{"compound": "Cs2SH2Br4", "space_group": "I4/mmm", "method": "PBEsol", "volume per atom [Å³/atom]": 31.1}
{"compound": "Cu₁₂Zn₃Sn", "space_group": "P4/mmm, #123", "system": "at 4 GPa", "method": "r2SCAN", "theoretical energy band gap [eV]": 0.00}
{"compound": "LaSO", "space_group": "Cmce, #64", "method": "PBEsol+D3(BJ)", "remark": "doubtful", "mh* (harmonic average over directions) [m_0]": 0.886}
{"compound": "WSe₂", "space_group": "P6̄m2, #187", "system": "biaxially strained by +3% in the (0001) plane, cell otherwise fixed", "method": "r2SCAN+rVV10", "theoretical energy band gap [eV]": 0.85, "lab value": "unstrained WSe2 (2H, P63/mmc): band gap 1.3 eV (time-resolved ARPES)"}
{"compound": "C₁₂H₁₂O₄", "space_group": "C2/m, #12", "system": "at 3 GPa", "method": "PET-OMat-S+D3(BJ) (machine-learned potential)", "lowest ω_opt(Γ) (< 0 if imaginary) [1/cm]": -94.34}
{"compound": "NO", "space_group": "P21/c", "method": "r2SCAN+D3(BJ)", "remark": "doubtful: it relaxed to a cell whose proportions differ from the given one's by over 8%", "volume per atom [Å³/atom]": 13.0}
{"compound": "BaCdBiF", "space_group": "P4/nmm, #129", "method": "PBEsol", "formation energy [eV atom⁻¹]": -1.74}
{"compound": "VWB4", "space_group": "Pmma", "method": "r2SCAN", "a [Å]": 3.027, "b-axis lattice constant [Å]": 3.130, "cell length c [Å]": 10.49, "ρ_calc [g/cc]": 9.290, "average distance from each atom to its closest neighbor [Å]": 1.930}
{"compound": "MnRu₅Si₄", "space_group": "P4/mmm, #123", "method": "PET-OMat-S (machine-learned potential)", "remark": "not the ground state", "lowest ω_opt(Γ) (< 0 if imaginary) [1/cm]": 55.71}
{"compound": "CuSnSb", "space_group": "P3m1", "method": "HSE06", "density of states within about 0.2 eV of the Fermi energy [states/eV per atom]": 0.352, "average Fermi velocity [10⁵ m/s]": 12.06}
{"compound": "GaBPAs", "space_group": "Pmm2, #25", "method": "WC", "theoretical energy band gap [eV]": 0.00}
{"compound": "Re₄Fe₂PtPd₃", "space_group": "P4mm, #99", "system": "using the Re₄Fe₂PtNi₃ cell parameters", "method": "HSE06", "density of states within about 0.2 eV of the Fermi energy [states/eV per atom]": 0.545, "electron spin polarization in an energy window around EF [%]": 6.06, "largest atomic spin magnetic moment [μB]": 2.699}
{"compound": "wurtz-stannite Cu₂CdSiS₄", "system": "at 2.5 GPa", "method": "HLE17", "theoretical Eg (direct) [eV]": 2.119, "lab value": "Cu2CdSiS4 (Pmn21) at ambient pressure: optical gap 2.52 eV (at an unstated temperature, by diffuse reflectance spectroscopy)"}
{"compound": "Sc₂Fe₂Al", "space_group": "Immm, #71", "method": "HSE06", "remark": "doubtful", "formation energy [eV atom⁻¹]": -0.11}
{"compound": "Ca₄RhGa₃", "space_group": "Pmm2, #25", "method": "r2SCAN", "density of states within about 0.2 eV of the Fermi energy [states/eV per atom]": 0.548}
{"compound": "Ag3In", "space_group": "I4/mmm", "system": "+0.8% uniaxial strain along [001]", "method": "BLYP", "density of states within about 0.2 eV of the Fermi energy [states/eV per atom]": 0.313, "average Fermi velocity [10⁵ m/s]": 11.77, "elastic strain energy [meV per atom]": 0.127, "σ_uniaxial (tensile > 0) [GPa]": 0.167}
{"compound": "ordered Mg₀.₅Hg₀.₅S", "space_group": "Cm, #8", "method": "PBEsol", "theoretical Eg (direct) [eV]": 1.058}
{"compound": "CrFeH", "space_group": "Pmma, #51", "system": "biaxial ε∥ = +1.5%, (100) plane", "method": "HSE06", "density of states within about 0.2 eV of the Fermi energy [states/eV per atom]": 0.509}
{"compound": "RbBrI₆", "space_group": "C2/m, #12", "system": "using the CsBrI₆ cell parameters", "method": "HSE06", "remark": "doubtful", "median photon energy of the optical transitions [eV]": 3.858}
{"compound": "Cs₂BaCd₂S₄", "space_group": "C2/m, #12", "method": "PBEsol", "theoretical energy band gap [eV]": 1.79}
{"compound": "DyTlSe2", "space_group": "R-3m", "method": "AM05+U", "remark": "doubtful: the run may have ended in a false, metastable or unconverged electronic or spin state", "density of states within about 0.2 eV of the Fermi energy [states/eV per atom]": 1.328, "average Fermi velocity [10⁵ m/s]": 1.045, "electron spin polarization in an energy window around EF [%]": -87.35, "largest atomic spin magnetic moment [μB]": 4.673}
{"compound": "ZrAuSn", "space_group": "Pnma, #62", "system": "using the ZrCuSn cell parameters", "method": "r2SCAN", "density of states within about 0.4 eV of the Fermi energy [states/eV per atom]": 0.378}
{"compound": "GeTeF₆", "space_group": "R3̄, #148", "system": "at 5 GPa", "method": "HSE06", "electron effective mass [m_0]": 0.83}
{"compound": "Rb₄HfS₄", "space_group": "I4̄2m, #121", "method": "PBEsol", "electron effective mass [m_0]": 0.58}